## WO3 in P-421m
r2SCAN results
V/N: 13.9 Å³ per atom
expt.: WO3 (P21/c): volume = 13.22 Å³/atom (diffraction)

## 2H-S2W in P6_3/mmc, V_W–Re_W complex
HSE06 results
(−/0) defect level above the top of the valence band: 0.13 eV
(−/0) defect level below the bottom of the conduction band: 1.37 eV
(2−/−) defect level above the top of the valence band: 0.92 eV
(2−/−) defect level below the bottom of the conduction band: 0.59 eV

## Nd2Ta2O7Cl2 in C2/m, (010) surface, ending in Nd2Ta2O7Cl2 over Nd2Ta2O7Cl2
r2SCAN results
surface energy σ: 1.08 J/m^2

## IrPd3Sn4Sr2 in P-4m2, (001) surface plane, outermost layer half a layer of Sr, subsurface Pd
r2SCAN results
workfunction: 1.97 eV

## HfO4Zr, migration of the Co interstitial, ordered ferroelectric, 3+ charge state
HSE06 results
remark: At the highest saddle the closed shell isn't the lowest electronic state; If the spin changes on the way, to 2 unpaired electrons, the barrier in r2SCAN in the smaller cell could be as low as 3.18 eV; If the spin changes on the way, to 4 unpaired electrons, the barrier in r2SCAN could be as low as 2.86 eV; If the spin changes on the way, to 4 unpaired electrons, the barrier in HSE06 could be as low as 2.88 eV; this method missed its lab check
ΔEm ([1 0 0] direction): 3.82 eV

## O7Sr2V2 in C2/m, self-trapped hole
r2SCAN results
polaron binding energy: 0.58 eV
trap level above the valence band edge: 1.76 eV
strain energy of the distorted lattice: 1.18 eV

## BaO2Zn in P3_121, point defect Ba_Zn
r2SCAN with HSE06 band edges results
zero-phonon line energy E_ZPL for capture of an electron by the defect with charge +1: 3.01 eV
Franck–Condon shift for electron capture at charge +1: 0.82 eV
mean energy of the phonons coupled to electron capture by a center of charge +1: 32 meV
classical electron capture barrier for charge state +1: 1.46 eV
PL band maximum ħω_max for radiative capture of a CBM electron in charge state +1: 2.19 eV
full width at half maximum of the emission band at 300 K for electron capture at charge +1: 0.52 eV

## α-quartz GeO2 in P3121, Mg on Ge's site
HSE06 results
total spin moment for q = -1: 1 μ_B
total spin moment for q = -2: 0 μ_B

## BaS2 in C2/c, point defect P_S
r2SCAN+rVV10 with HSE06 band edges results
PL band width W(300 K) for hole capture by the -1 state: 0.41 eV

## Ba2Bi2O2Se3 in C2/m, (20-1) surface plane, outermost layer Se, subsurface Bi
r2SCAN+rVV10 results
shift of the outer Se atoms toward the vacuum, relative to the slab midplane: -0.13 Å

## Cd3BeS4 in I-42m, interstitial Cd, in the growth that favours it most
r2SCAN with HSE06 band edges results
formation energy with the Fermi level at midgap: 1.73 eV

## Cu5O2(PO4)2 in P-1, (001) surface, ending in 2 O over Cu
r2SCAN results
site-projected magnetic moment of the outermost Cu atoms: 0.57 μ_B

## P2Pb3S8 in P2_13, (110) surface plane, outermost layer S, subsurface half a layer of Pb2S4, S, P, S, Pb, Pb and S, from the bulk band edges
HSE06 results
ionisation energy: 6.39 eV

## Zn3Mn3O8 in C2/m, (11-1) surface, ending in Zn over 2 O, from the bulk band edges
HSE06 results
CBM depth below vacuum: 3.40 eV

## delafossite CuRhO2 in R-3m, interstitial H
r2SCAN with HSE06 band edges results
number of unpaired electrons in the +1 charge state: 0.00
number of unpaired electrons in the 0 charge state: 1

## CaCu2O4 in I41/a, Ca on Cu's site
r2SCAN with HSE06 band edges results
remark: further charges may be stable
number of unpaired electrons in the 0 charge state: 1
number of unpaired electrons in the -1 charge state: 0.00

## sillimanite (Al2O5Si), point defect Si_i
HSE06 results
(4−/3−) defect level above the top of the valence band: 6.87 eV
(4−/3−) defect level below the bottom of the conduction band: 0.20 eV

## BaRh2Si9 in C2/c, (001) surface plane, outermost layer Si, subsurface 2 Si
r2SCAN results
surface energy σ: 1.23 J/m^2

## Y3Ru in Pnma, (001) surface, ending in Ru over Y
r2SCAN results
workfunction: 3.19 eV

## CsCl-type LaZn, (110) surface plane, outermost layer LaZn, subsurface LaZn
r2SCAN results
shift of the outer La atoms toward the vacuum, relative to the slab midplane: 0.04 Å
shift of the outer Zn atoms toward the vacuum, relative to the slab midplane: -0.27 Å

## BaF6MgNi in P-31c, (10-10) surface plane, outermost layer half a layer of Ba2F4, subsurface MgNi
r2SCAN+U results
shift of the outer Ba atoms toward the vacuum, relative to the slab midplane: -0.39 Å

## AlNO2Zn2 in Cmc2_1, point defect C_N
HSE06 results
remark: further charges may be stable
(0/+) defect level above the top of the valence band: 1.02 eV
(0/+) defect level below the bottom of the conduction band: 2.29 eV
(−/0) defect level above the top of the valence band: 2.09 eV
(−/0) defect level below the bottom of the conduction band: 1.22 eV

## AgTi4(PO4)6 in P-1, (100) surface, ending in O (out of AgO2) over O, from the bulk band edges
HSE06 results
ionisation energy: 9.33 eV

## BaGe2P2 in P4_2mc, point defect Se_P
HSE06 results
(0/+) defect level above the top of the valence band: 1.24 eV
(0/+) defect level below the bottom of the conduction band: 0.01 eV